Computed values

Within DFT (PBE), Ag3CuSn2(010) in Immm (4.2 Å slab) (remark: doubtful: it includes the strain energy of another functional's geometry) is found to have a surface energy of 0.76 J/m2.

Within PET-OMat-S (machine-learned potential), Al2As3GaIn3P3 in P31m is found to have an energy of formation of -0.31 eV/atom.

Within DFT (PBEsol), CoCu in P-3m1 is found to have an elastic constant C12 of 160.6 GPa, an elastic constant C13 of 108.6 GPa, an elastic constant C33 of 345.7 GPa, an elastic constant C44 of 62.37 GPa, a largest spin moment on one atom of 1.586 μB and a Poisson's ratio (Hill average) of 0.320.

Within DFT (PBE), Ag3Li in Imm2 is found to have a density of states within about 0.4 eV of the Fermi level of 0.296 states/eV per atom, a Drude plasma energy (mean over directions) of 7.584 eV and a resistivity times mean free path, ρλ (mean over directions) of 9.812 10⁻¹⁶ Ω m².

Within HSE06 hybrid DFT, an isolated sheet of S4Se3TeZr4 is found to have an electron affinity of 5.03 eV.

Within DFT (PBE), C12HfSi9Ta2 in P31m is found to have a density of 5.599 g/cm³, a mean distance to the nearest neighbour of 1.930 Å, a lattice constant a of 5.478 Å, a lattice constant c of 10.69 Å, a mean distance from Ta to its 4 nearest neighbours of 2.071 Å and a mean distance from Hf to its 4 nearest neighbours of 2.151 Å.

Mg2Zn2SeTe3 in Pmm2 was studied in MACE-MPA-0 (machine-learned potential), where its volume equals 30.4 Å³/atom.

Within PET-MAD-S 1.6 (machine-learned potential), As2BeGe2P2Zn in C2 is found to have a bulk modulus of 74 GPa.

CoNiSi4 in P4/mmm (-1% biaxial strain in the (001) plane) was studied in DFT (PBEsol), where its density of states within about 0.4 eV of the Fermi level equals 0.182 states/eV per atom.

A S atom occupying a N lattice site (SN) (site 1 of 3) in CHf3N2 in P2/m (1 in every 8 substituted) was studied in DFT (PBEsol), where its lattice constant a equals 5.624 Å, its lattice constant b equals 3.245 Å, its lattice constant c equals 7.938 Å, its mean distance from the doped site to its 6 nearest neighbours equals 2.442 Å and its change in volume per atom equals 3.851 %.

Within DFT (PBE), GaLiS2 in I-42d is found to have an energy of formation of -1.04 eV/atom.

Within PBE+D3(BJ), HfS2Se2Ti in Pm is found to have a volume of 21.1 Å³/atom.

Within AM05, Fe3Ni2(100) in C2/m (11.3 Å slab) is found to have a work function of 4.28 eV.

C substituting for N (next to 2 Hf, 2 Ti and 2 Zr) in HfZr2TiN4 in Cmmm (6.25% C) was studied in r2SCAN meta-GGA, where its density of states within about 0.4 eV of the Fermi level equals 0.359 states/eV per atom.

Bi2EuMg2(0001) in P-3m1 (15.3 Å slab) was studied in PET-OMat-S (machine-learned potential), where its surface energy equals 0.45 J/m2.

BiCdPSn in R3m was studied in PET-MAD-S 1.6 (machine-learned potential), where its volume equals 31.7 Å³/atom.

Within DFT (PBEsol), a neutral Co monovacancy (v_Co) in CoSiV in I-4m2 (-1% biaxial strain in the (001) plane of the ordered structure, 24-atom supercell) (remark: doubtful: the moment doesn't fit the electron count, so bands are partly filled on this k-mesh) is found to have a net spin moment of the cell of 0.734 μB and a largest spin moment on one atom of 0.155 μB.

Ta2Zr(100) in I4/mmm (6.7 Å slab) was studied in DFT (PBEsol), where its mean distance to the nearest neighbour equals 2.760 Å, its distance between the film's outermost nuclei equals 5.018 Å and its shortest distance between two atoms equals 2.667 Å.

An isolated sheet of HfSrTe6 in Amm2 (1 monolayer) was studied in PBE+D3(BJ), where its energy of formation equals -0.58 eV/atom.

Within PBE+D3(BJ), S2Ti in P-3m1 is found to have a volume of 17.9 Å³/atom. Measurements on it find a volume of 18.96 Å³/atom (diffraction).

Sb substituting for Se in FeSe in P4/nmm (25% Sb) was studied in DFT (PBE) (remark: doubtful: the cells may be in different spin or electronic states, so their differences needn't come from the stated change), where its density of states within about 0.4 eV of the Fermi level equals 0.944 states/eV per atom, its spin polarisation near the Fermi level equals -30.09 %, its net spin moment of the cell equals 3.255 μB and its largest spin moment on one atom equals 0.890 μB.

ordered Ga0.5Al0.5P(11-20) in P3m1 (3.9 Å slab) was studied in DFT (PBE), where its surface energy equals 0.61 J/m2.

The (001) surface of Ti2NbN3 in I4/mmm (19.2 Å film) was studied in r2SCAN+rVV10, where its work function equals 3.16 eV.

AsCd2Cl(11-20) in P3m1 (6.7 Å slab) was studied in DFT (PBEsol), where its surface energy equals 0.20 J/m2.